DFT results

CoNiSi₄ [P4/mmm] (-2.4% biaxial strain in the (001) plane) was studied in MS2, where its density of states within about 0.2 eV of the Fermi level equals 0.169 states/eV per atom.
Within GGA-PBE, Pt₂NiAg₂Cu₇ [Pmmm] (-1.2% biaxial strain in the (001) plane) (remark: doubtful) is found to have a density of states within about 0.4 eV of the Fermi level of 0.469 states/eV per atom.
Al₇P₆As [Cm] was studied in GGA-PBEsol, where its density equals 2.566 g/cm³, its mean distance to the nearest neighbour equals 2.373 Å, its lattice constant a equals 16.94 Å, its lattice constant b equals 3.891 Å, its lattice constant c equals 9.522 Å and its β of the conventional cell equals 112.0 °.
Ge₂SiN₄ [Imma] was studied in GGA-PBE, where its longest distance from Ge to its first shell of neighbours equals 2.004 Å.
Within GGA-PBE, Hf6ZrN7 [C2/m] (+2.4% biaxial strain in the (001) plane, other dimensions held) is found to have a density of states within about 0.4 eV of the Fermi level of 0.338 states/eV per atom, an energy relative to the unstrained cell of 24.93 meV/atom and a mean in-plane stress, positive in tension of 13.50 GPa.
Si8Ge3C3Sn2 [P3m1] (+2% uniaxial strain along [0001]) was studied in r²SCAN, where its volume equals 18.7 Å³ per atom.
An atomically thin sheet of HfSeTe (+4.8% biaxial strain in its plane) was studied in PET-OMAD-S (machine-learned potential), where its energy relative to the unstrained cell equals 33.19 meV/atom and its mean in-plane stress, positive in tension equals 2.487 N/m.
Experiment gives unstrained Ba2ZrTiO6 (alloy, Pm-3m) a band gap of 3.3 eV (diffuse reflectance). Ba₂ZrTiO₆ [P4mm] (-3% biaxial strain in the (001) plane) was studied in SCAN, where its calculated band gap equals 3.08 eV.
CuSn₂ZnO₄ [P4mm] (at 1.5 GPa) was studied in PBE+D3, where its density of states within about 0.2 eV of the Fermi level equals 0.220 states/eV per atom.
In the lab, FeNi (alloy, Fm-3m) shows a saturation moment per atom of 1.64 μB (magnetic induction). tetrataenite (FeNi) was studied in WC, where its net magnetic moment equals 1.56 μB per atom.
Within GGA-PBEsol, Zn₂SSe [P3m1] (+1.5% biaxial strain in the (0001) plane) is found to have a hole mass (harmonic mean over directions) of 0.319 m_e, an energy relative to the unstrained cell of 3.534 meV/atom and a mean in-plane stress, positive in tension of 2.048 GPa.
In experiments on LaTaO4 (P21/c), the highest zone-centre phonon is 832 cm⁻¹ (polycrystal, 97.5% dense, infrared reflectivity fit). Within GGA-PBE, LaTaO₄ [P4̄m2] (remark: without LO-TO splitting) is found to have a highest zone-center phonon frequency of 626 cm⁻¹.
MgZnGeSb₂ [P6̄m2] (at 0.5 GPa) was studied in r²SCAN, where its volume equals 26.1 Å³ per atom.
Within r²SCAN, Sc₂InYN₄ [P2/m] (remark: doubtful: it includes the strain energy of another functional's geometry) is found to have a formation energy of -1.55 eV per atom.
Within GGA-PBEsol, ScInN₂ [R3̄m] (+1% biaxial strain in the (0001) plane) (remark: without LO-TO splitting) is found to have a highest zone-center phonon frequency of 597 cm⁻¹.
Within PBE+D3(BJ), W₂MoVS₈ [Pmm2] is found to have a density of states within about 0.4 eV of the Fermi level of 0.236 states/eV per atom.
Measurements on unstrained SnO2 (P42/mnm) find a band gap of 3.6 eV (300 K, optical). Within GGA-PBE, rutile SnO2 [P42/mnm] (+2.25% shear strain between [100] and [001]) is found to have a calculated smallest direct gap of 0.909 eV.
Experimentally, HfO2 (monoclinic, P21/c) has a smallest direct gap of 5.61 eV (powder, 300 K, diffuse reflectance). Within GGA-PBE, cubic HfO₂ is found to have a calculated smallest direct gap of 3.850 eV.
Ag₆SnSb [Pmm2] (+2% biaxial strain in the (001) plane) was studied in GGA-PBE (remark: doubtful), where its energy relative to the unstrained cell equals 4.628 meV/atom.
When Na2MgSn (P63/mmc) is measured, the volume is 27.85 Å³/atom (293 K, diffraction). Within BLYP, Na₂MgSn [P6₃/mmc] is found to have a volume of 29.3 Å³ per atom.
Within PET-OMat-S+D3(BJ) (machine-learned potential), demicheleite-(Cl) (BiSCl) (+4.5% uniaxial strain along [001], other dimensions held) is found to have an energy relative to the unstrained cell of 3.568 meV/atom and a uniaxial stress, positive in tension of 0.810 GPa.
In the lab, unstrained WO3 (P21/c) shows a volume of 13.24 Å³/atom (diffraction). Within PET-OMAD-S (machine-learned potential), ReO3-type WO₃ (-0.8% biaxial strain in the (111) plane) is found to have a volume of 13.7 Å³ per atom.
CaCdCo4O8 [F-43m] (+2% biaxial strain in the (001) plane, other dimensions held) was studied in GGA-PBE, where its energy relative to the unstrained cell equals 8.762 meV/atom and its mean in-plane stress, positive in tension equals 6.845 GPa.
CoNi₂Pd [P2/m] was studied in r²SCAN, where its net magnetic moment equals 0.94 μB per atom.
Within GGA-PBE, NaLaTi₂O₆ [Fm3̄m] is found to have a calculated band gap of 1.78 eV.
TiVSi4 [F222] was studied in r²SCAN, where its lattice constant a equals 4.666 Å, its lattice constant b equals 8.091 Å, its lattice constant c equals 8.406 Å, its density equals 4.420 g/cm³, its mean distance to the nearest neighbour equals 2.485 Å and its shortest distance from Si to its first shell of neighbours equals 2.474 Å.
Measurements on Ni0.5Pt0.5 (alloy, Fm-3m) find an ordered moment of 0.28 μB (for Ni, magnetic diffuse neutron scattering). Within LDA, NiPt [R3̄m] is found to have a density of states within about 0.2 eV of the Fermi level of 1.645 states/eV per atom, a mean Fermi velocity of 3.099 10⁵ m/s, a spin polarisation near the Fermi level of -62.90 % and a largest spin moment on one atom of 0.770 μB.
ScGaS₃ [P3m1] (at 0.5 GPa) was studied in PBE+D3(BJ), where its calculated band gap equals 1.33 eV.
SrCaTi₂O₆ [I4̄2m] (-0.8% biaxial strain in the (001) plane) was studied in GGA-PBEsol, where its strain normal to the (001) plane equals 0.554 %.
3R-WS₂ (-1% uniaxial strain along [0001]) was studied in PBE+D3(BJ), where its mean transverse strain equals 0.052 %.
Within GW (G₀W₀@LDA), SrAlGeH [P3m1] is found to have a calculated band gap of 0.94 eV.
Pb₅Se₂Te₃ [C2/m] (+0.5% biaxial strain in the (001) plane) was studied in GGA-PBEsol, where its longest distance from Te to its first shell of neighbours equals 3.262 Å and its strain normal to the (001) plane equals -0.303 %.